Computed values

## BaBiSe3 (space group Imma)
MS-PBEl results
E_f: -0.86 eV atom⁻¹

## CuSiP2 (space group I-42d)
GGA-PBEsol results
E_f: -0.14 eV atom⁻¹

## ordered InGaGeTe2.5Se0.5 (space group Amm2)
DFT-LDA results
remark: doubtful: it includes the strain energy of another functional's geometry
E_f: -0.19 eV atom⁻¹

## MoNi3 (space group P63/mmc)
AM05 results
E_f: -0.06 eV atom⁻¹

## Zr6GaSi (space group P-6m2)
PET-OMat-S (machine-learned potential) results
E_f: -0.33 eV atom⁻¹

## MnPd2 (space group Immm)
r²SCAN results
remark: not the ground state
E_f: -0.38 eV atom⁻¹

## NbWIr6 (space group P-6m2)
GGA-PBEsol results
E_f: -0.50 eV atom⁻¹

## MgGeP2O8 (space group C2/m)
r2SCAN+rVV10 results
E_f: -2.44 eV atom⁻¹

## ordered Ta0.75Nb0.25CoSi (space group P-43m)
HSE results
E_f: -0.54 eV atom⁻¹

## ordered Cd0.2Hg0.8Se (space group I-4)
r²SCAN results
E_f: -0.35 eV atom⁻¹

## InB4P5 (space group Imm2)
GGA-PBEsol results
E_f: -0.17 eV atom⁻¹

## ordered Al0.25In0.75Se2 (space group Cm)
rVV10 results
E_f: -0.39 eV atom⁻¹

## PdSn2 (space group Fm-3m)
r2SCAN-L results
E_f: -0.30 eV atom⁻¹
experiment: PdSn2 (I41/acd): formation enthalpy = -150 kJ/mol (at 300 K, by direct drop calorimetry)

## Zr3Ag2PdAl3 (space group P-62m)
BLYP results
E_f: -0.45 eV atom⁻¹

## ordered Sn0.25Ge0.75Se0.75Te0.25 (space group Pm)
revTPSS results
remark: doubtful: it includes the strain energy of another functional's geometry
E_f: -0.25 eV atom⁻¹

## HgSnAsSb (space group R3m)
BEEF-vdW results
E_f: 0.09 eV atom⁻¹